BeZnSe2 (I-42d), (110) surface, 5.8 Å film by PBEsol+D3(BJ) -> calculated VBM–CBM gap 2.3 eV
GeSiO4 (P21/c), (010) surface, 8.7 Å film by PBE0@PBE -> calculated lowest direct bandgap 5.548 eV
beta-InSe, nanosheet, 3 layers by PBE+D3(BJ) -> electron affinity 4.6 eV [experiment: InSe (layered, R3m): electron affinity = 4.45 eV (few layers)]
Hf5Te4 (I4/m) by GGA-PBE -> formation enthalpy -0.6 eV/atom
V2Sn3O8 (C2, #5), nanosheet, 2 layers by rev-vdW-DF2 -> mean NN distance 1.834 Å, thickness excluding van der Waals radii 11.58 Å, mean layer spacing 6.704 Å
brookite TiO2(010), 4.6 Å film by r²SCAN -> electron affinity 4.8 eV [experiment: TiO2 (rutile, P42/mnm): electron affinity = 4 eV (single crystal, vacuum-reduced n-type, derived using Au work function 4.9 eV, Au Schottky barrier height)]
ZrSiO4 (I-4m2, #119) by rigid-ion Morse (force field) (remark: doubtful: it relaxed to a cell whose proportions differ from the given one's by over 8%) -> cell volume per atom 12 Å3/atom [experiment: ZrSiO4 (I41/amd): volume = 10.97 Å³/atom (diffraction)]
rocksalt SrS by GGA-PBE -> bulk modulus 49 GPa [experiment: bulk modulus = 58 GPa (powder)]
Fe2CoNi (Pmmm), (110) surface, 6.1 Å film by LDA -> magnetic moment per atom 1.9 μB/atom
GeSi7 (P21/m, #11), antimony substituting for silicon (SbSi) (site 4 of 7), 1 in 28 by MACE-MPA-0 (machine-learned potential) -> substitution energy 0.7 eV
TeSe (P4/mmm) by rev-vdW-DF2 -> cell volume per atom 28 Å3/atom
GaInS2 (R3m, #160) by PBE+D3(BJ) -> directional harmonic mean hole mass ⟨1/mh*⟩⁻¹ 0.296 m₀, Voigt–Reuss–Hill shear modulus 18.81 GPa, E_Hill 47.20 GPa, elastic constant C11 89.95 GPa, elastic constant C12 25.77 GPa
NbAlN2 (R-3m, #166), neutral nitrogen vacancy (VN), 28-atom cell, from the pure elements by SevenNet-l3i5 (machine-learned potential) -> E_f 2.7 eV
WGeSn(100) (C2/m, #12), 8.6 Å film by GGA-PBEsol -> density of states within about 0.2 eV of the Fermi energy 0.619 states/eV per atom
AlGa2In3P6 (Pm, #6) by GW (G0W0@PBE) -> calculated VBM–CBM gap 1.6 eV
InN, (11-20) thin film, about 7 Å thick, with Ga for the outermost In by SCAN -> VBM depth below vacuum 5.9 eV
Bi3SbTe6 (Cm, #8) by r²SCAN+D3(BJ) -> directional harmonic mean hole mass ⟨1/mh*⟩⁻¹ 0.154 m₀
stishovite (SiO2) (P42/mnm), N substituting for O, under -3.6% of biaxial strain in the (001) plane, 1 in 16 by GGA-PBE -> net spin magnetization integrated over the cell 1 μ_B
β-GaS (P63/mmc, #194) by r²SCAN+rVV10 -> directional harmonic mean hole mass ⟨1/mh*⟩⁻¹ 0.413 m₀
rhombohedral Bi(0001) (R-3m, #166), 7.8 Å film by r²SCAN -> density of states within about 0.2 eV of the Fermi energy 0.132 states/eV per atom
B2 RuAl by GGA-PBE -> cell volume per atom 14 Å3/atom [experiment: volume = 13.39 Å³/atom (diffraction)]
TaWSeTe3 (Pm, #6) by GGA-PBEsol -> average nearest-neighbor distance around Se (CN = 3) 2.634 Å
B2 CuY(110), 12.1 Å film by GGA-PBEsol -> density of states within about 0.2 eV of the Fermi energy 0.734 states/eV per atom
NbTaLi2O6 (R3, #146), neutral lithium vacancy (VLi) (site 2 of 2), 40-atom cell by BLYP -> net spin magnetization integrated over the cell 1 μ_B, maximum site-projected spin moment 0.133 μ_B